[HSE06] FeSi-type RuSi in P213, +3% uniaxial strain along [001], other dimensions held: calculated band gap = 0.62 eV; vs expt.: unstrained RuSi (P213): band gap = 0.31 eV (activated resistivity)
[GFN1-xTB (tight binding)] ordered AlP₀.₇₅As₀.₂₅ in No. 115, +2% biaxial strain in the (001) plane: E_strained − E_unstrained = 4.941 meV/atom, avg. in-plane stress (+ = tension) = 1.780 GPa